Calculated properties

PET-OMAD-S (machine-learned potential) gives Nb4Si3C in Pm-3m (remark: doubtful: the cell and its end members may not have kept one structure) an excess enthalpy over a mechanical mixture of Fm-3m NbC and Fm-3m NbSi of 263.5 meV atom⁻¹.

PBE gives N substituting for O (6-fold site) in BaTiO3 in Cmm2 (under +2.4% of biaxial strain in the (110) plane, 1 in 18) a lattice parameter along the a axis of 5.581 Å, a unit-cell edge length b of 5.771 Å, a cell length c of 4.304 Å, a doped-site bond distance d_avg, averaged over the 2 nearest neighbours of 2.043 Å and a per-atom volume change ΔV/V_0 of 0.120 %.

r2SCAN gives Si incorporated on the P sublattice (Si_P) in In3P2As in P-3m1 (1 in 8) a lattice parameter along the a axis of 3.935 Å, a cell length c of 9.675 Å, a doped-site bond distance d_avg, averaged over the 6 nearest neighbours of 2.801 Å and a per-atom volume change ΔV/V_0 of 0.613 %.

PBE+D3(BJ) gives a sheet of Sn4S4Te3Se in P3m1 (2 layers) an average nearest-neighbor distance of 2.711 Å, a distance between the outermost atomic planes of 9.510 Å and an average interlayer spacing of 6.165 Å.

MACE-MPA-0 (machine-learned potential) predicts that C54 TiSi2 in Fddd has a V/N of 14.0 Å³ per atom. In the lab, it shows a volume of 14.14 Å³/atom (diffraction).

r2SCAN predicts that a neutral vacancy on the Sr sublattice (V_Sr) (7-fold site) in Sr3GaP3 in Cmce (28-atom cell, from the pure elements) (remark: doubtful: it includes the strain energy of another functional's geometry) has a formation energy of 4.80 eV.

PBEsol gives the (11-20) MgZnO2 surface in R3m (4.9 Å film) an E_vac − E_VBM of 5.50 eV.

PBEsol predicts that spinel MgIn2O4 in Fd-3m has a ΔE_f of -1.97 eV atom⁻¹.

PBE predicts that PtPdMg2 in C2/m has a shortest interatomic distance d_min of 2.722 Å.

PBE gives the (11-20) HgZnSSe surface in R3m (4.1 Å film) a theoretical direct band gap of 1.787 eV.

PBE gives the (110) MnP-type NiSi surface in Pnma (8.4 Å film) a specific surface energy of 1.83 J m⁻².

PBEsol gives the (001) surface of Ta in Pm-3n (5.9 Å film) a specific surface energy of 2.99 J m⁻². As measured, Ta (Im-3m) has a mean surface energy of 2.5 J/m² (solid at melting point).

RPBE predicts that corundum-type Ti2O3 has a ΔE_f of -2.78 eV atom⁻¹. In the lab, it shows a formation enthalpy of -1520.9 kJ/mol (β, 298 K).

PBE gives the (001) Mg4ZnO5 surface in Immm (7.5 Å film) an electron affinity of 3.13 eV.

PET-OMat-S (machine-learned potential) gives InGaNAs in P3m1 a ΔE_f of -0.10 eV atom⁻¹.

PBEsol predicts that Pb2SSe in R-3m (under +1.5% of biaxial strain in the (0001) plane ({111} on the underlying cubic axes)) (remark: doubtful) has a cell length c of 20.57 Å.